{"formula": "α-stannous oxide", "case": "sheet, 1 layer", "experimental value": "bulk SnO (P4/nmm): smallest direct gap = 2.27 eV", "xc": "DFT (LDA)", "theoretical direct band gap [eV]": 3.066}
{"formula": "Pb2TiSnO6", "sg": "I4mm, #107", "case": "fluorine-for-oxygen substitution (next to 1 Sn), 16.7% F", "xc": "mBJ", "total magnetization of the cell [μB]": 1, "maximum spin magnetic moment on a single atom [μB]": 0.382}
{"formula": "MnP-type palladium monosilicide", "sg": "Pnma, #62", "experimental value": "a = 5.65, b = 3.4, c = 6.15 Å (powder, X-ray diffraction, on the paper's own axes), density = 7.693 g/cm³ (MnP type, X-ray density)", "xc": "DFT-PBE", "a-axis lattice constant [Å]": 5.617, "lattice constant b [Å]": 3.460, "c [Å]": 6.194, "D_calc [g/cm³]": 7.422, "average nearest-neighbor distance [Å]": 2.457, "shortest interatomic distance [Å]": 2.457}
{"formula": "trigonal tellurium", "case": "(0001) facet, 5.9 Å film", "experimental value": "bulk Te (P3221): band gap = 0.33 eV", "xc": "HSEsol", "theoretical band-gap energy [eV]": 0.74}
{"formula": "tungsten monophosphide (WP)", "case": "(11-20) film, about 10 Å thick", "xc": "WC", "theoretical band-gap energy [eV]": 0.00}
{"formula": "rhombohedral Fe2S3O12", "case": "aluminum-for-iron substitution (site 2 of 2), 1 in 4", "xc": "DFT-PBEsol", "remark": "doubtful", "substitution energy E_sub [eV]": -5.09}
{"formula": "TaSiC2", "sg": "P3m1, #156", "case": "phosphorus-for-carbon substitution (next to 3 Si and 1 Ta), 25% P", "xc": "DFT-PBEsol", "remark": "doubtful: the average over energy may be far from the value at the Fermi level itself, and can even change the other way", "electronic DOS in a window of about ±0.4 eV centered on the Fermi energy [states/eV per atom]": 0.302}
{"formula": "Cr3Si-type Nb3Sb", "xc": "AM05", "formation enthalpy [eV per atom]": -0.36}